At the r2SCAN0 level, ν-DyBO3 (P-1) (remark: 4f moments left out) shows a magnetic moment of 0.00 μB per atom.

According to r2SCAN+rVV10, Li2ErCuBr6 (C2) (remark: 4f moments left out) has a magnetic moment of 0.00 μB per atom.

According to r²SCAN, ordered ScIn0.5Al0.5 (Fm-3m) has a magnetic moment of 0.00 μB per atom.

According to r2SCAN+U, BiMn2O6 (P-31m) has a magnetic moment of 0.00 μB per atom.

According to r²SCAN, Li3RhH4 (Cmcm) has a magnetic moment of 0.00 μB per atom.

According to r2SCAN+rVV10, Sn2Te3 (R-3m) has a magnetic moment of 0.00 μB per atom.

According to r²SCAN, monoclinic K3NaCr2O8 has a magnetic moment of 0.00 μB per atom.

At the r²SCAN level, VFe6Ge (R-3m) shows a magnetic moment of 1.67 μB per atom.

At the r²SCAN level, FePd8 (I4/mmm) shows a magnetic moment of 0.70 μB per atom.

At the r²SCAN level, 3R-LaCuO2 shows a magnetic moment of 0.00 μB per atom.

According to r²SCAN, HfCoAl2 (Cmcm) has a magnetic moment of 0.00 μB per atom.

According to r²SCAN, YTa2Os3 (P4/mmm) has a magnetic moment of 0.00 μB per atom.

According to r2SCAN+rVV10, ordered Bi2Te2.5S0.5 (R-3m) has a magnetic moment of 0.00 μB per atom.

According to r2SCAN+U, Sr2MnO4 (I4/mmm) has a magnetic moment of 0.00 μB per atom.

At the r2SCAN+rVV10 level, SrCaZn (P4/nmm) shows a magnetic moment of 0.00 μB per atom.

At the HSE level, Li3Zn2SbO6 (C2/m) shows a magnetic moment of 0.00 μB per atom.

At the r²SCAN level, Mn3SnC (Pm-3m) shows a magnetic moment of 0.00 μB per atom. In the lab, Mn3SnC (Pm-3m) shows a saturation moment per atom of 0.234 μB (cubic antiperovskite, powder, 5 K, SQUID magnetization).

According to r²SCAN, Rb3Au3Sb2 (R-3m) has a magnetic moment of 0.00 μB per atom.

According to HSE, BiRhTe (P213) has a magnetic moment of 0.00 μB per atom.

According to r2SCANh, BiNbO4 (Pnna) has a magnetic moment of 0.00 μB per atom.

At the r²SCAN level, ordered Mg0.5Zn0.5O (Pna21) shows a magnetic moment of 0.00 μB per atom.

According to PBE0, B1 calcium monotelluride has a magnetic moment of 0.00 μB per atom.

According to r²SCAN, YSn2 (Cmmm) has a magnetic moment of 0.00 μB per atom.

At the rev-vdW-DF2 level, PtTeIBr (P21/m) shows a magnetic moment of 0.00 μB per atom.

At the r2SCAN+rVV10 level, strontium yttrium tantalate (I4/m) shows a magnetic moment of 0.00 μB per atom.

At the r2SCAN+rVV10 level, Rb3Ag3P2 (R-3m) shows a magnetic moment of 0.00 μB per atom.

At the r²SCAN level, BaPd3Sn2 (P6mm) shows a magnetic moment of 0.00 μB per atom.

At the r²SCAN level, Th3B2C3 (P2/m) shows a magnetic moment of 0.00 μB per atom.

According to r²SCAN, SmNbB4 (Cmmm) (remark: 4f moments left out) has a magnetic moment of 0.00 μB per atom.

At the optB86b-vdW level, Ca2In2S5 (P-3m1) shows a magnetic moment of 0.00 μB per atom.

At the r²SCAN level, Y4Ti3O12 (P-1) shows a magnetic moment of 0.00 μB per atom.

At the r2SCANh level, CdIn2SnAs4 (I-42m) shows a magnetic moment of 0.00 μB per atom.